Computed values

| Crystal | Symmetry | System | Functional | Remark | Result | measured |
|---|---|---|---|---|---|---|
| ordered Sc₀.₂₅Ga₀.₅Al₀.₂₅N | Pm | [010] axis strained uniaxially by +2% | GW (G0W0@PBE) | - | calculated lowest direct bandgap 3.636 eV | - |
| ordered InP₀.₄Sb₀.₆ | Imm2 | [010] axis strained uniaxially by -1% | DFT-LDA | - | atomic volume 29.9 Å^3/atom | - |
| cubic STO | - | [001] axis strained uniaxially by +2% | DFT-LDA | - | effective mass of electrons 0.56 m₀ | SrTiO3 (Pm-3m): electron mass = 1.5 mₑ (a cyclotron mass, at a low temperature, by quantum oscillations, on electron-doped single crystals) |
| Fe (iron) | Im3̄m | - | DFT-LDA | - | incompressibility 248 GPa | bulk modulus = 168 GPa (α, 300 K) |
| rock-salt RbH | Fm-3m | +0.75% biaxial strain in the (001) plane | vdW-DF-cx | - | hole effective mass (harmonic mean over directions) 0.924 m₀; energy difference ΔE with respect to the unstrained lattice 0.303 meV/atom; average in-plane stress (tensile positive) 0.219 GPa | - |
| K2 Ni1 O6 Si2 | Fdd2 | - | r2SCAN meta-GGA | - | highest spin moment of any atom 1.690 Bohr magnetons | - |
| Al2InGaTeSe3 | - | sheet, -1% biaxial strain in its plane | PBE0@PBE | - | calculated lowest direct bandgap 3.229 eV | - |
| Fe1 Ni1 Pt2 | Cmmm | - | GGA-PBEsol | - | heat of formation -0.16 eV/atom | - |
| Ca1 Ir1 O6 Sc1 Sr1 | F4̄3m | - | GGA-PBEsol | - | density of states within about 0.2 eV of the Fermi energy 0.542 states/eV per atom; spin polarisation near the Fermi level -1.86 % | - |
| N1 Si1 W1 Zr1 | R3m | pressure: 15 GPa | DFT-LDA | - | (V − V0)/V0 -5.987 % | - |
| Cd3Zn2S4Se | R3m | - | Stillinger-Weber (force field) | without LO-TO splitting | highest-frequency Γ mode without LO–TO splitting 443 cm⁻¹ | - |
| LaAgW2O8 | C2/m | -2% biaxial strain in the (001) plane | GGA-PBEsol | - | lattice parameter a 10.09 angstrom; cell length b 10.91 angstrom; c lattice constant 7.338 angstrom; density ρ 7.689 g/cm^3; mean nearest-neighbour (NN) spacing 1.926 angstrom; minimum first-shell coordination distance d_min of O 1.779 angstrom | - |
| In2AlBP4 | Cm | - | GGA-PBEsol | - | heat of formation -0.11 eV/atom | - |
| MgO | Fm-3m | +3% uniaxial strain along [111] | HSE06@PBE | - | calculated energy band gap 6.18 eV | unstrained MgO (rock-salt, Fm-3m): band gap = 7.8 eV (approximate) |
| ordered As₂S₁.₅Te₁.₅ | R3m | - | MACE-MPA-0+D3(BJ) (machine-learned potential) | - | lowest optical phonon frequency at Γ (imaginary shown as negative) 13.64 cm⁻¹ | - |
| Al₂O₃ (aluminum oxide) | R3m | - | rigid-ion Morse (force field) | - | lowest optical phonon frequency at Γ (imaginary shown as negative) 200.6 cm⁻¹ | - |
| Ca2 O6 Sn1 Zr1 | Amm2 | at the lattice parameters of Ca₂TiSnO₆ | RPBE | - | calculated lowest direct bandgap 3.586 eV | - |
| Mg1 O8 Ti4 | R3̄m | -1.6% isotropic strain within the (0001) plane | GGA-PBEsol | - | atomic volume 10.9 Å^3/atom | - |
| Mg4 O7 Zn3 | R3̄m | - | GGA-PBE | - | heat of formation -2.11 eV/atom | - |
| C1 Mo1 Nb1 Si1 | Pmm2 | - | SevenNet-0 (machine-learned potential) | - | atomic volume 13.4 Å^3/atom | - |
| Ir1 Si4 Ti3 | Pm | - | PET-MAD-S 1.6 (machine-learned potential) | - | atomic volume 14.4 Å^3/atom | - |
| Pt1 Se8 Sn1 V2 | P3m1 | +2% isotropic strain within the (0001) plane | rev-vdW-DF2 | - | net magnetic moment μ 0.20 μB per atom | - |
| cubic cesium lead tribromide | Pm3̄m | [110] axis strained uniaxially by +2% | GGA-PBEsol | - | energy difference ΔE with respect to the unstrained lattice 0.662 meV/atom; uniaxial stress (+ tensile, − compressive) 0.278 GPa | - |
| Pb2SnTiO6 | P4/mmm | - | GGA-PBE | - | effective mass of electrons 0.30 m₀ | - |